First-principles data

crystal; symmetry; case; method; remark; volume [Å³/atom]; experimental value
In3P2As; I-4m2, #119; (100) biaxial strain, ε = +1.6%; GGA-PBEsol; -; 26.8; -
WTiSi2; Pmc21; +2% biaxial strain in the (001) plane; PET-OMat-S (machine-learned potential); -; 14.8; -
tin; P4/nmm, #129; +1% [001] uniaxial strain; DFT-LDA; doubtful: it relaxed to a cell whose proportions differ from the given one's by over 8%; 27.4; unstrained Sn (I41/amd): volume 27.06 Å³/atom (298 K, diffraction)
TaMoCSi; R3m, #160; (0001) biaxial strain, ε = +1.6%; r2SCAN meta-GGA; -; 13.7; -
LaAu2Si2; I4/mmm; -; PET-MAD-S 1.6 (machine-learned potential); -; 19.5; volume 19.15 Å³/atom (diffraction)
ScGe2InTe5; P3m1, #156; -; optB88-vdW; -; 30.8; -
FeCoNi2; R-3m, #166; (0001) biaxial strain, ε = -1%; AM05; -; 10.4; -
ordered In0.25Ga0.25Al0.5Sb; P1, #1; P1 ordered phase, 58% dissimilar pairs; GGA-PBEsol; -; 30.4; -
Cd2ZnSe3; I-4m2, #119; -; GGA-PBE; -; 27.5; -
Zr3GeO8; Pmmm, #47; +3% [010] uniaxial strain; r2SCAN meta-GGA; -; 12.3; unstrained Zr3GeO8 (I-42m): volume 10.91 Å³/atom (diffraction)
Ti4Pt3CoSi8; Pm, #6; -; PET-OMat-S (machine-learned potential); -; 15.3; -
RuCuAl2; P4/mmm, #123; -; DFT-LDA; -; 12.8; -